Calculated properties

Calculations on Li2SiSe3 in Cc with TASK yield a calculated Eg^dir of 3.889 eV.

Calculations on δ-GaSe in P63mc (-2% uniaxial strain along [1-100]) with HSE06+D3(BJ) yield a calculated Eg^dir of 2.058 eV. Experimentally, GaSe (P63mc) has a band gap of 2.3 eV (film, 3 layers, 77 K, scanning tunnelling spectroscopy).

With HSE06 hybrid DFT, we obtain for Mg3V2O8 in Cmce (+1% biaxial strain in the (001) plane, other dimensions held) a calculated Eg^dir of 5.068 eV, a strain energy of 1.868 meV/atom and a mean in-plane stress (negative in compression) of 2.656 GPa. Measurements on unstrained Mg3V2O8 (Cmce) find an optical gap of 3.85 eV (fundamental absorption boundary, optical absorption).

Calculations on MgHgTe2 in P-4m2 with SOGGA11-X yield a calculated Eg^dir of 3.064 eV.

With OFR2, we obtain for SrIn2P2 in R-3m a calculated Eg^dir of 0.480 eV.

Calculations on SnGeO4 in I-4m2 with r²SCANh yield a calculated Eg^dir of 3.542 eV.

Calculations on Ag2CdSiS2Se2 in Fmm2 with DFT-LDA yield a calculated Eg^dir of 0.471 eV.

Calculations on Sc2InGaN4 in Cmmm (+3.6% biaxial strain in the (100) plane) with HSE06 hybrid DFT yield a calculated Eg^dir of 0.973 eV.

Calculations on NaAu2PSe4 in I222 (at 1.5 GPa) with GW (G0W0@r²SCAN) yield a calculated Eg^dir of 2.006 eV.

With DD-r²SCANH, we obtain for CaSc2Se4 in I422 (on the lattice of CaAl2Se4) a calculated Eg^dir of 2.281 eV.

Calculations on marcasite FeS2 in Pnnm (-0.75% biaxial strain in the (001) plane) with r2SCAN meta-GGA yield a calculated Eg^dir of 1.699 eV.

Calculations on Na4BaSb2 in R-3m (on the lattice of Na4BaAs2) with WC yield a calculated Eg^dir of 1.134 eV.

Calculations on Na5CuSb2 in R-3m with CAM-B3LYP yield a calculated Eg^dir of 3.945 eV.

With HSE06 hybrid DFT, we obtain for AgBO2 in I-42d a calculated Eg^dir of 3.335 eV.

With HSE06 hybrid DFT, we obtain for SrPdH6 in R-3m a calculated Eg^dir of 3.512 eV.

Calculations on Al2BP2As in I-4m2 (-2.4% biaxial strain in the (001) plane) with DSH yield a calculated Eg^dir of 1.676 eV.

Calculations on Mg3S2Se in Immm with r²SCAN0 yield a calculated Eg^dir of 4.382 eV.

Calculations on Ag3PS4 in P-43m (+1.5% biaxial strain in the (111) plane) with r2SCAN meta-GGA yield a calculated Eg^dir of 1.145 eV. Experiment gives unstrained Ag3PS4 (Pmn21) a band gap of 2.43 eV (powder, diffuse reflectance).

Calculations on SrSnF6 in R-3 with DFT-LDA yield a calculated Eg^dir of 5.059 eV.

Calculations on Ga3PAs2 in I-4m2 with HSE06 hybrid DFT yield a calculated Eg^dir of 1.815 eV.

Calculations on BaCaSe2 in R-3m (on the lattice of BaCaTe2) with DFT (PBEsol) yield a calculated Eg^dir of 2.194 eV.

Calculations on Rb3Al2GaBi3H3 in R3 (+2% uniaxial strain along [1-100]) with r2SCAN meta-GGA yield a calculated Eg^dir of 0.496 eV.

With HSEsol, we obtain for B4P3Sb in Amm2 (+1.5% uniaxial strain along [001]) a calculated Eg^dir of 1.236 eV.

Calculations on tetragonal SiS2 in I-42d (+1% uniaxial strain along [100], other dimensions held) with TASK yield a calculated Eg^dir of 4.486 eV.